## Sc₂AsTe (space group P6₃/mmc)
r²SCAN+D3(BJ)-ATM results
volume: 22.5 Å³/atom

## RhRuBaP₂ (space group I4̄m2)
PBEsol results
volume: 19.3 Å³/atom

## CdRb₂F₄ (space group I4/mmm), +0.8% biaxial strain in the (001) plane
LDA results
volume: 18.2 Å³/atom

## SnAu₄Sb (space group P4mm)
PET-MAD-S 1.6 (machine-learned potential) results
volume: 20.8 Å³/atom

## Au₂IrMg₃ (space group P4/mmm)
BEEF-vdW results
volume: 17.4 Å³/atom

## ZnKP (space group P4/nmm)
PET-OMat-S (machine-learned potential) results
volume: 23.1 Å³/atom
lab value: ZnKP (P63/mmc): volume 24.48 Å³/atom (diffraction)

## rock-salt ScN (space group Fm-3m)
PET-MAD-S 1.6 (machine-learned potential) results
volume: 11.2 Å³/atom
lab value: volume 11.39 Å³/atom (diffraction)

## Ga₂MgSe₂Te₂ (space group C2)
HSE06 results
volume: 29.1 Å³/atom

## MgBa₂B₂O₆ (space group R3̄m)
PET-OMAD-S (machine-learned potential) results
volume: 12.3 Å³/atom
lab value: volume 12.38 Å³/atom (diffraction)

## GaAl₃Au₄Mg₄ (space group P4̄3m)
TM results
volume: 19.5 Å³/atom

## Sc2O2Se (space group P-3m1), -1% uniaxial strain along [0001]
r²SCAN results
volume: 14.4 Å³/atom

## γ′-GaSe (space group R3̄m)
r²SCAN+D3(BJ) results
volume: 24.6 Å³/atom
lab value: GaSe (P63/mmc): volume 24.24 Å³/atom (diffraction)